First-principles data

compound & symmetry & system & functional & remark & result & experimental value \\
\hline
InPS₃ & Immm, #71 & - & DFT-LDA & - & ΔE_f -0.33 eV per atom & - \\
intermetallic CoNiZn₂ & P4/mmm, #123 & - & DFT (PBEsol) & - & Debye characteristic temperature from elastic data 428.6 K & - \\
Si₃C₂ & Cm, #8 & +1.6% biaxial strain in the (001) plane & r2SCAN meta-GGA & - & maximum distance from Si to its first-shell neighbors 2.360 Å; (001) out-of-plane strain -1.122 % & - \\
Ni3Zn3Ge & R-3m & - & WC & doubtful & DOS within ~0.2 eV of E_F 0.502 states/eV per atom & - \\
ZnGa2SeSTe2 & P1 & -3% biaxial strain in the (100) plane & r2SCAN meta-GGA & - & length of lattice vector a 5.805 Å; lattice parameter b 5.622 Å; lattice parameter c 6.658 Å; theoretical density 5.274 g/cm^3; mean nearest-neighbour distance 2.407 Å; minimum first-shell distance around S 2.292 Å & - \\
B2 CoFe & - & - & HSE06 hybrid DFT & without LO-TO splitting & highest optical phonon frequency at Γ 276 cm-1 & - \\
AuAlSe₂ (gold aluminum selenide) & Pccm, #49 & - & rVV10 & doubtful & m_h* (harmonic average over directions) 0.343 m₀ & - \\
HfSi₂O₆ & Cm, #8 & on the lattice of HfTi2O6 & r2SCAN meta-GGA & - & wavenumber of the lowest-lying optical phonon at the Brillouin zone centre (negative if imaginary) -164.7 cm-1; average ε_∞ 3.828; static refractive index n(0) averaged over directions 1.957 & - \\
tantala & Cmmm, #65 & - & HISS+SOC & - & calculated direct gap E_g,dir 4.975 eV & Ta2O5 (Amm2): band gap 4.0 eV (powder, diffuse reflectance) \\
Fe7Ga & I4/mmm & -1.5% biaxial strain in the (110) plane & r²SCAN+rVV10 & - & average volume per atom 11.7 Å3/atom & - \\
Sc₄In₂O (scandium indium oxide) & I4/mmm, #139 & - & DFT (PBEsol) & - & ΔE_f -1.18 eV per atom & - \\
HfNbGaC (hafnium niobium gallium carbide) & P3̄m1, #164 & - & MS-PBEl & - & DOS within ~0.2 eV of E_F 0.279 states/eV per atom & - \\